Within vdW-DF2, ordered WS1.75Te0.25 in Cm (+1.6% uniaxial strain along [100]) is found to have a theoretical E_g of 0.90 eV.

MgCd4Zn3O8 in Pm was studied in DFT-LDA, where its theoretical E_g equals 0.22 eV.

Within DFT (PBEsol), ZnNa2GeO4 in C2221 is found to have a theoretical E_g of 2.60 eV.

Within HSE06@PBE, GeY2Sb2Te7 in P3m1 (+1.5% biaxial strain in the (0001) plane) is found to have a theoretical E_g of 0.72 eV.

Within DFT (PBEsol), TiClF in P63/mmc is found to have a theoretical E_g of 0.00 eV.

Within DFT (PBE), Al3Ga3Y2N8 in Pm is found to have a theoretical E_g of 2.23 eV.

Within r2SCAN meta-GGA, Y3ScGa2N6 in Pmmm is found to have a theoretical E_g of 0.24 eV.

Within r2SCAN meta-GGA, GeSi5 in P31m is found to have a theoretical E_g of 0.60 eV.

ordered Sn0.125Ge0.875Se in Cm (+0.8% biaxial strain in the (001) plane) was studied in optB86b-vdW, where its theoretical E_g equals 0.96 eV.

When unstrained In2Ba3O6 (tetragonal, I4/mmm) is measured, the band gap is 2.8 eV (powder). In2Ba3O6 in I4/mmm (-2.4% biaxial strain in the (100) plane, other dimensions held) was studied in r2SCAN meta-GGA, where its theoretical E_g equals 1.48 eV.

MgLiF3 in Pm-3m was studied in DFT (PBE), where its theoretical E_g equals 3.60 eV.

In experiments on unstrained InN (P63mc), the band gap is 0.7 eV (approximate). Within DFT-LDA, B1 InN (on the lattice of HfN) is found to have a theoretical E_g of 1.00 eV.

Within DFT (PBE), W2Mo2SeS7 in Cm (+1% biaxial strain in the (100) plane) is found to have a theoretical E_g of 0.64 eV.

Within HSE06@PBE, ordered Ge0.5Si0.5O2 in P21 (+0.75% biaxial strain in the (001) plane) is found to have a theoretical E_g of 5.90 eV.

CdZn2Mg3S3Se3 in P31m (+2.4% uniaxial strain along [0001], other dimensions held) was studied in DFT (PBEsol), where its theoretical E_g equals 1.60 eV.

Within GW (G0W0@PBEsol), In2GaN3 in P-3m1 is found to have a theoretical E_g of 1.32 eV.

TaAlPb2O6 in P4/mmm was studied in GW (G0W0@PBEsol), where its theoretical E_g equals 2.86 eV.

Within DFT (PBE), V2HfH4 in I41/a (-1% biaxial strain in the (100) plane) is found to have a theoretical E_g of 0.00 eV.

When GeO2 (rutile, P42/mnm) is measured, the band gap is 4.68 eV (10 K, optical absorption). GeO2 in C2221 was studied in PBE+D3(BJ), where its theoretical E_g equals 3.50 eV.

Experimentally, WSSe (P3m1) has an optical gap of 1.84 eV (film, 1 layer, photoluminescence band centre). Within GW (G0W0@PBE), WSSe in P-3m1 (+0.75% uniaxial strain along [11-20]) is found to have a theoretical E_g of 1.12 eV.

ordered WSe1.25Te0.75 in Pm was studied in HSE06@PBE, where its theoretical E_g equals 1.26 eV.

Al6CuPt2NiCo2 in Pmm2 (+0.8% uniaxial strain along [001]) was studied in DFT (PBEsol), where its theoretical E_g equals 0.00 eV.

When unstrained NaNO2 (Imm2) is measured, the optical gap is 3.22 eV (77 K, optical absorption onset). Within DFT (PBE), ferroelectric NaNO2 (+2% uniaxial strain along [010]) is found to have a theoretical E_g of 2.45 eV.

Experiment gives CaSnO3 (R-3) a band gap of 4.4 eV (powder, optical absorption). CaSnO3 in R-3 was studied in optB88-vdW, where its theoretical E_g equals 3.16 eV.

Within HSE06 hybrid DFT, YAlO3 in P3m1 is found to have a theoretical E_g of 4.38 eV.

Au7AgO4 in P2/m was studied in DFT (PBEsol), where its theoretical E_g equals 0.47 eV.

ordered In0.5Ga0.5S in P-3m1 (-0.75% biaxial strain in the (0001) plane) was studied in PBE+D3(BJ), where its theoretical E_g equals 1.16 eV.

Ni2GaAl2 in P3m1 was studied in revPBE, where its theoretical E_g equals 0.00 eV.

TiSiC2 in P63mc (at 5 GPa) was studied in HSEsol, where its theoretical E_g equals 1.59 eV.

Within PBE+D3(BJ), VHfS4 in C2/m (spins ferromagnetic) is found to have a theoretical E_g of 0.00 eV.

BaCaZr2O6 in P4/mmm (on the lattice of SrCaZr2O6) was studied in HSE06@PBE, where its theoretical E_g equals 5.15 eV.

Measurements on Rb2Te (phase not stated) at ambient pressure find a band gap of 3.3 eV. Within GW (G0W0@PBEsol), Rb2Te in P63/mmc (at 6 GPa) is found to have a theoretical E_g of 3.54 eV.